Computed values

* AgAlSiSe4 [I-4]: r2SCAN+rVV10 net moment 0.0 μB/atom
* Cu2S [P-31c], (10-11) surface: r2SCAN meta-GGA (remark: perhaps lowered by a distortion) surface energy 0.1 J/m2
* Pb2MgZn7Sn2O8 [Cm]: r2SCAN meta-GGA density 6.54 g/cm³, energy above competing phases 145 meV/atom, cohesive energy 3.64 eV/atom, states at Fermi level 0.10 per eV per atom
* Zr₆In₄C₃H₂ [P3m1, #156]: r2SCAN meta-GGA net moment 0.0 μB/atom
* TaPrO₄ [P2₁/c, #14]: HSE06 hybrid DFT (remark: 4f levels left out) theoretical band gap 5.2 eV
* Rh2ZnGe [Fm-3m], (110) surface: r2SCAN meta-GGA surface energy 1.2 J/m2
* Pt₅TiSi [P4/mmm, #123]: r2SCAN, harmonic lowest optical phonon at Γ (negative if imaginary) by r2SCAN 85 cm⁻¹, highest phonon at Γ without the LO shift by r2SCAN 383 cm⁻¹, lowest phonon among the waves that double the cell (negative if imaginary) by r2SCAN 48 cm⁻¹, most imaginary phonon (negative, or 0 if there is none) by r2SCAN 0 cm⁻¹, top of the phonon spectrum by r2SCAN 389 cm⁻¹, mean phonon frequency by r2SCAN 167 cm⁻¹
* Hf₅PtMg₆I₃₆ (0001) surface [P321, #150]: r2SCAN meta-GGA surface energy 0.0 J/m2
* SmN [Fm3̄m, #225], spin-unpolarized: r2SCAN meta-GGA volume 16 Å³/atom; vs experiment: SmN (Fm-3m): volume = 15.89 Å³/atom (diffraction)
* Ni₄YCaSi₄ (001) surface [P4/mmm, #123]: r2SCAN meta-GGA adsorption energy of H by r2SCAN -0.42 eV, adsorption energy of N by r2SCAN -1.33 eV, adsorption energy of H less that of N by r2SCAN 0.91 eV
* Ta₃AuLa₁₂O₂₈ [P2/m, #10]: r2SCANh theoretical band gap 2.4 eV
* pyrochlore Lu₂Ge₂O₇: r2SCAN+rVV10 shear modulus 133 GPa, Young's modulus 335 GPa
* Al₃Ga₃₂CdN₃₆ [P3m1, #156]: r2SCAN meta-GGA (remark: the magnetic order is undecided) net moment 0.0 μB/atom
* CoYGeO₅ [Pbam, #55]: TASK theoretical excess of the least direct gap over the band gap in TASK 0.00 eV
* Al₂CaSiO₆ [P1̄, #2]: r2SCAN meta-GGA shear modulus 83 GPa, Young's modulus 209 GPa
* Al₅Sc₃O₁₂ (100) surface [Ia3̄d, #230]: r2SCAN meta-GGA (remark: may be polar) surface energy 2.6 J/m2
* InLa₃S₆ [P2₁2₁2, #18]: HSE06 hybrid DFT theoretical band gap 1.8 eV
* NiTiGe (210) surface [Pnma, #62], spin-unpolarized: r2SCAN meta-GGA surface energy 1.9 J/m2
* HfSc₂MgTe₆ [P3̄1m, #162], start: HSE06: G0W0 from HSE06 with spin-orbit coupling theoretical band gap 1.2 eV
* V₃O [C2/m, #12]: r2SCAN meta-GGA density 6.24 g/cm³, energy above competing phases 42 meV/atom, cohesive energy 5.34 eV/atom, states at Fermi level 0.41 per eV per atom
* Ga₂Y [P6/mmm, #191]: r2SCAN meta-GGA theoretical band gap 0.0 eV; vs experiment: band gap = 0 eV (C32, a metal, no gap)
* W3Mo3Ge2Si10 [Cmmm]: r2SCAN meta-GGA volume 14 Å³/atom
* Ru₅WTi₂B₂ [P4/mbm, #127]: r2SCAN meta-GGA net moment 0.0 μB/atom
* Sn₄Na₈O₁₁ [P1, #1]: HSE06 hybrid DFT theoretical band gap with spin-orbit coupling 2.18 eV